* GaInBP$_{3}$ [P3m1]: PET-OMat-S (machine-learned potential) formation energy 0.0 eV per atom
* rock-salt sodium fluoride: PBE+D3 theoretical band gap 6.4 eV; vs expt.: band gap 11.5 eV